Calculated properties

| Compound | Symmetry | Case | Method | Remark | Result | observed |
|---|---|---|---|---|---|---|
| TiSiN2O | Cc, #9 | +1% uniaxial strain along [001] | DFT-PBEsol | - | lowest zone-centre optic mode frequency (negative when imaginary) 137.8 cm-1 | - |
| Ti2Nb3CrN6 | P3m1, #156 | +2% uniaxial strain along [11-20] | DFT-PBEsol | - | magnetic moment per atom 0.2 μB per atom | - |
| NiSi | Pmmn | -1.2% biaxial strain in the (100) plane | DFT-PBEsol | without LO-TO splitting | ω_max(Γ) 432 cm-1 | NiSi (Pnma): highest zone-centre phonon 398 cm⁻¹ (film, Raman scattering at room temperature) |
| ordered Sn0.8125Si0.1875 | P3m1, #156 | - | DFT-PBE | doubtful: it includes the strain energy of another functional's geometry | formation energy per atom 0.1 eV/atom | - |